DFT results

- Mo5Si3C [P6_3/mcm, No. 193]: r2SCAN formation energy -0.3 eV/atom
- Li2In3 [I4/mmm, No. 139]: r2SCAN formation energy -0.3 eV/atom
- YZrNbN3 [P3m1, No. 156]: PBEsol formation energy -1.7 eV/atom
- L12 Pt3In [Pm-3m, No. 221]: r2SCAN formation energy -0.4 eV/atom
- ThAl2C2 [P-3m1]: vdW-DF3-opt2 formation energy -0.3 eV/atom
- LiMgSb [F-43m]: r2SCAN formation energy -0.4 eV/atom
- Li2NiCoO4 [P2/c]: r2SCAN+U formation energy -1.6 eV/atom
- Ta3O7F [Pmma, No. 51]: r2SCAN+rVV10 formation energy -3.2 eV/atom
- NaAlSe2 [I-42d, No. 122]: PBEsol formation energy -1.0 eV/atom
- BaO [R3m]: r2SCAN formation energy -2.7 eV/atom [experiment: BaO (rock-salt, Fm-3m): formation enthalpy -133.4 kcal/mol (298 K)]
- plumbous bromide [Fm-3m, No. 225]: r2SCAN+rVV10 formation energy -1.0 eV/atom [experiment: PbBr2 (Pnma): formation enthalpy -278.7 kJ/mol (standard enthalpy quoted from a thermochemical table)]
- stannite Cu2HgSnSe4: HSE06 formation energy -0.4 eV/atom
- ReZn6 [Fm-3m]: r2SCAN formation energy -0.1 eV/atom
- AuCu3-type lanthanum tristannide: r2SCAN formation energy -0.6 eV/atom [experiment: formation enthalpy -253.6 kJ/mol, or -0.6571 eV/atom]
- Ba2CdWO6 [R3, No. 146]: HSE06 formation energy -2.3 eV/atom
- sodium metathioantimonite [P4_122, No. 91]: HSE06 formation energy -0.7 eV/atom
- AgInTe [Pnma]: r2SCAN formation energy -0.1 eV/atom
- MgPtAl2 [Cmcm, No. 63]: r2SCAN formation energy -0.8 eV/atom
- UGeV2O10 [C2/c, No. 15]: r2SCAN formation energy -2.6 eV/atom
- BaSr3Cu8O16 [Pmmm, No. 47]: r2SCAN formation energy -1.4 eV/atom
- U2Zr3SnSb3 [P6_3/mcm, No. 193]: r2SCAN formation energy -0.6 eV/atom
- CaBe2(BO3)2 [P-1, No. 2]: r2SCAN formation energy -2.9 eV/atom
- AgBe2InTe4 [I-4, No. 82]: r2SCAN formation energy -0.4 eV/atom
- LaYCd4 [Pmmm, No. 47]: r2SCAN formation energy -0.4 eV/atom
- Y2CuSi3 [Imm2, No. 44]: r2SCAN formation energy -0.8 eV/atom
- NbSe2Br2 [C2/m, No. 12]: rVV10 formation energy -0.7 eV/atom
- tin dichloride [Fm-3m, No. 225]: r2SCAN+rVV10 formation energy -1.1 eV/atom [experiment: SnCl2 (Pnma): formation enthalpy -339.3 kJ/mol (298 K)]
- Na3CdTcO6 [C2, No. 5]: r2SCAN formation energy -1.5 eV/atom
- BaNbTe3 [P6_3/mmc, No. 194]: vdW-DF3-opt2 formation energy -0.9 eV/atom
- CuBeSi [P4/nmm, No. 129]: r2SCAN formation energy 0.1 eV/atom
- OsSiTe [P2/m, No. 10]: r2SCAN formation energy 0.2 eV/atom
- sodium borofluoride [I4_1/a, No. 88]: r2SCAN formation energy -3.2 eV/atom [experiment: NaBF4 (Cmcm): formation enthalpy -1844.7 kJ/mol (298 K)]